Computed values

| compound | space group | case | theory | result | experimental value |
|---|---|---|---|---|---|
| B6As5Sb | Pm | - | v2-sregTM | computed smallest direct gap 1.085 eV | - |
| CdAl4Se7 | C2/c | - | GW (G₀W₀@r2SCAN) | computed smallest direct gap 2.158 eV | - |
| C7H5Br2NO2 | P-1 | +3% uniaxial strain along [001], other dimensions held | MN12-SX | computed smallest direct gap 3.834 eV | - |
| rock-salt FNa | - | +0.8% biaxial strain in the (001) plane | HSE06@PBE | computed smallest direct gap 8.430 eV | unstrained FNa (Fm-3m): band gap = 11.5 eV |
| BeTe2Zn | Pm | - | HSE06 | computed smallest direct gap 2.764 eV | - |
| Ga3InS4 | R3m | - | r2SCAN+D3(BJ) | computed smallest direct gap 1.684 eV | - |
| CsKO2 | C2/c | - | GW (G₀W₀@r2SCAN) | computed smallest direct gap 3.954 eV | - |
| Li2O | Pnma | - | HSE06 | computed smallest direct gap 7.541 eV | - |
| HfS3 | P21/m | -0.5% uniaxial strain along [010] | SCAN0 | computed smallest direct gap 2.867 eV | HfS3 (monoclinic ZrSe3-type, P21/m): smallest direct gap = 2.3 eV (nanostructure, UV-vis-NIR absorption) |
| zinc-blende MgSe | F-43m | +3% biaxial strain in the (001) plane, other dimensions held | PBEsol | computed smallest direct gap 2.236 eV | unstrained MgSe (zinc blende, F-43m): band gap = 4.05 eV (300 K) |
| Cs2F3IPd | Amm2 | - | PBEsol | computed smallest direct gap 1.032 eV | - |
| AlAsGa4P4 | Imm2 | - | PBEsol | computed smallest direct gap 1.331 eV | - |
| Ag4Cd2Sn2SOTe6 | Cm | - | HSE06 | computed smallest direct gap 0.228 eV | - |
| Rb3SeTe3V | R3m | - | LDA | computed smallest direct gap 0.629 eV | - |
| MoN3Y | Ama2 | - | GW (G₀W₀@r2SCAN) | computed smallest direct gap 2.368 eV; median energy of the optical transitions 6.163 eV | - |
| PbSe3Zr | Pm-3m | - | TPSS | computed smallest direct gap 0.451 eV | - |